Computed values

KNaNb2O6 [Pmma], 2 + 2 superlattice by r²SCAN => volume 12.5 Å³ per atom
SiGeO4 [P21], 4 + 4 superlattice by PET-OMat-S+D3(BJ) (machine-learned potential) => volume 14.2 Å³ per atom
ZrSnSi2O8 [P2/c, No. 13], 2/2 superlattice by GGA-PBEsol => volume 9.8 Å³ per atom
zinc-blende ZnSe [F-43m, No. 216] by mBEEF => volume 23.5 Å³ per atom [experiment: volume = 22.76 Å³/atom (diffraction)]
SnGeSe4 [P2221, No. 17], 4/4 superlattice by MACE-MPA-0+D3(BJ) (machine-learned potential) => volume 27.9 Å³ per atom
Mn2CoNiSi2 [P21/c, No. 14], 2/2 superlattice by r²SCAN => volume 12.0 Å³ per atom
In2SbAs [P4/mmm], 1 + 1 superlattice by vdW-DF-cx => volume 25.9 Å³ per atom
MgSnO3 (magnesium metastannate) [Cmcm, No. 63] by r²SCAN => volume 10.8 Å³ per atom
Sr2H2O2ClBr [P3m1, No. 156] by SCAN => volume 19.2 Å³ per atom
1T-chromium ditelluride by r²SCAN+rVV10 => volume 26.0 Å³ per atom
Cr2CoB2 [Immm, No. 71] by GGA-PBEsol => volume 8.5 Å³ per atom
HfTiPd2Ni2Al2 [P-4m2, No. 115], 1/1 superlattice by LDA => volume 13.9 Å³ per atom
Ba4CuAuAs2 [P4/nmm], 2 + 2 superlattice by r²SCAN => volume 31.4 Å³ per atom
Ti2Co2SiGe [Pmc21, No. 26], 4/4 superlattice by r²SCAN => volume 13.2 Å³ per atom
ThSnS3 [P21/m] by r²SCAN => volume 25.4 Å³ per atom
NbTaCo3Ir [R3m, No. 160] by GGA-PBEsol => volume 13.1 Å³ per atom